{"compound": "Pb₃Ge₁₃", "space_group": "P3m1, trigonal", "system": "[11̄00], [0001] shear strain component = +1.5%", "method": "PBE", "density of states within about 0.4 eV of the Fermi energy [states/eV per atom]": 0.182, "strain energy [meV/atom]": 0.433, "shearing stress (τ) [GPa]": 0.338}
{"compound": "ZnHgI₄", "space_group": "P4̄m2, tetragonal", "system": "(001)-plane biaxial strain: +2.4%", "method": "PBE+D3(BJ)", "out-of-plane strain ε_⊥ for the (001) orientation [%]": -3.188}
{"compound": "Sc₂InB₂N₅", "space_group": "Immm, orthorhombic", "method": "PBEsol", "atomic volume [Å^3/atom]": 9.8}
{"compound": "CdMnSSe", "space_group": "R3m, rhombohedral", "method": "PBEsol", "remark": "not the ground state; doubtful", "density of states within about 0.2 eV of the Fermi energy [states/eV per atom]": 0.156, "near-E_F spin polarization [%]": 47.41}
{"compound": "Sc₂AlN₃", "space_group": "Immm, orthorhombic", "system": "[001], [100] shear strain component = +2.25%", "method": "PET-OMAD-S (machine-learned potential)", "strain energy [meV/atom]": 2.194, "shearing stress (τ) [GPa]": 3.015}
{"compound": "Sb₂AsPO₁₀", "space_group": "C2, monoclinic", "system": "uniaxial strain ∥ [001]: -0.75%", "method": "PBE", "CBM effective mass [m₀]": 0.53}
{"compound": "palmierite-type strontium orthovanadate", "system": "uniaxial strain ∥ [0001]: +2.4%", "method": "MACE-MPA-0 (machine-learned potential)", "atomic volume [Å^3/atom]": 14.8, "expt.": "unstrained Sr3V2O8 (R-3m): volume 14.10 Å³/atom (diffraction)"}
{"compound": "orthorhombic ruthenium ditelluride", "method": "PBEsol", "a-axis length [Å]": 5.266, "cell parameter along the b axis [Å]": 6.382, "c lattice constant [Å]": 4.016, "theoretical density [g cm⁻³]": 8.766, "average distance from each atom to its closest neighbor [Å]": 2.611, "expt.": "a = 5.292, b = 6.404, c = 4.012 Å (on the paper's own axes); RuTe2 (pyrite, Pa-3): density 9.066 g/cm³"}
{"compound": "WNi₂Al", "space_group": "Fm3̄m, cubic", "method": "PBEsol", "density of states within about 0.2 eV of the Fermi energy [states/eV per atom]": 0.643, "⟨v_F⟩ [10⁵ m/s]": 4.054, "Voigt–Reuss–Hill shear modulus [GPa]": 53.76, "E_Hill [GPa]": 149.7, "C11 [GPa]": 251.7, "C12 [GPa]": 220.9}
{"compound": "WFeB", "space_group": "Fmmm, orthorhombic", "method": "PBEsol", "density of states within about 0.4 eV of the Fermi energy [states/eV per atom]": 0.650, "largest atomic spin magnetic moment [μ_B]": 1.949, "expt.": "WFeB (Pnma): ordered moment 0.8 μB (for Fe, 8 K, neutron powder diffraction)"}
{"compound": "YNbO₄ (yttrium niobate)", "space_group": "Imm2, orthorhombic", "method": "revPBE", "remark": "doubtful", "harmonic mean of the directional hole effective masses [m₀]": 4.808}
{"compound": "Ga2AlN3", "space_group": "P-3m1", "system": "at 8 GPa", "method": "LDA", "atomic volume [Å^3/atom]": 8.6}
{"compound": "Li₂TiTeO₆", "space_group": "R3, rhombohedral", "method": "r2SCAN", "CBM effective mass [m₀]": 0.97}
{"compound": "CaMgTe₂Se₈", "space_group": "I4̄, tetragonal", "method": "AM05", "density of states within about 0.4 eV of the Fermi energy [states/eV per atom]": 0.470}
{"compound": "zinc-blende ZnS", "space_group": "F4̄3m, cubic", "system": "uniaxial [111] strain of +2%, laterally clamped", "method": "MACE-MPA-0 (machine-learned potential)", "strain energy [meV/atom]": 3.274, "σ_uniaxial (tensile > 0) [GPa]": 2.558}
{"compound": "InGaAlP3", "space_group": "Cm", "method": "RPBE", "remark": "doubtful: it includes the strain energy of another functional's geometry", "enthalpy of formation [eV atom⁻¹]": -0.42}
{"compound": "HfTi₂VO₈", "space_group": "Cmm2, orthorhombic", "method": "PBE", "atomic volume [Å^3/atom]": 11.0}
{"compound": "NbWRh₃Co₃", "space_group": "P4̄m2, tetragonal", "method": "PBE", "atomic volume [Å^3/atom]": 13.3}
{"compound": "RuSi (ruthenium monosilicide)", "space_group": "P6₃/mmc, hexagonal", "method": "PET-OMAD-S (machine-learned potential)", "energy per atom referenced to the P213 structure [meV/atom]": 288.6}
{"compound": "Cd₆SeTe₅", "space_group": "Cmmm, orthorhombic", "method": "r2SCAN", "density of states within about 0.4 eV of the Fermi energy [states/eV per atom]": 0.409}
{"compound": "Pb₄C₃Ge", "space_group": "P3m1, trigonal", "method": "rev-vdW-DF2", "density of states within about 0.2 eV of the Fermi energy [states/eV per atom]": 0.293}
{"compound": "CoFe₂O₄ (cobalt ferrite)", "space_group": "Fd3̄m, cubic", "system": "(001)-plane biaxial strain: +1.5%", "method": "PBEsol", "density of states within about 0.4 eV of the Fermi energy [states/eV per atom]": 0.815, "near-E_F spin polarization [%]": -91.40, "largest atomic spin magnetic moment [μ_B]": 2.207, "strain energy [meV/atom]": 2.346, "average in-plane stress (σ_xx + σ_yy)/2 (tensile > 0) [GPa]": 2.883}
{"compound": "BaSrCu₂O₄", "space_group": "Amm2, orthorhombic", "method": "PBEsol", "density of states within about 0.2 eV of the Fermi energy [states/eV per atom]": 0.181}
{"compound": "SrHfO₃ (strontium hafnate)", "space_group": "Cmcm, orthorhombic", "system": "uniaxial [100] strain of +1%, laterally clamped", "method": "PBE", "average distance from each atom to its closest neighbor [Å]": 2.201, "min. O–1NN distance [Å]": 2.085, "longest O–X distance (X = first-shell neighbor) [Å]": 2.108}
{"compound": "Cs₂CuGaCl₆", "space_group": "P3̄m1, trigonal", "method": "PBEsol", "remark": "doubtful", "harmonic mean of the directional hole effective masses [m₀]": 7.569}
{"compound": "TiVCu3Cd3", "space_group": "P4mm", "method": "MS2", "magnetization M [μB per atom]": 0.31}
{"compound": "VW₃CN₃", "space_group": "P3m1, trigonal", "method": "PBEsol", "density of states within about 0.2 eV of the Fermi energy [states/eV per atom]": 0.433}
{"compound": "O3-NaScO₂", "system": "(0001)-plane biaxial strain: -1.5%", "method": "PBE", "atomic volume [Å^3/atom]": 11.7, "expt.": "unstrained NaScO2 (R-3m): volume 11.77 Å³/atom (diffraction)"}
{"compound": "Li₂VSe₂", "space_group": "P4̄m2, tetragonal", "method": "PBE", "enthalpy of formation [eV atom⁻¹]": -0.82}
{"compound": "Ge2BiSb3Te8", "space_group": "R3m", "system": "+1% biaxial strain in the (0001) plane", "method": "LDA", "density of states within about 0.4 eV of the Fermi energy [states/eV per atom]": 0.422}
{"compound": "Nb₂Ti₃N₅", "space_group": "I4/mmm, tetragonal", "system": "uniaxial [100] strain of +3%, laterally clamped", "method": "r2SCAN", "density of states within about 0.2 eV of the Fermi energy [states/eV per atom]": 0.465, "strain energy [meV/atom]": 13.86, "σ_uniaxial (tensile > 0) [GPa]": 14.46}
{"compound": "TiTaC₂", "space_group": "R3̄m, rhombohedral", "system": "uniaxial strain ∥ [0001]: +2%", "method": "rSCAN", "density of states within about 0.2 eV of the Fermi energy [states/eV per atom]": 0.285, "⟨v_F⟩ [10⁵ m/s]": 7.178}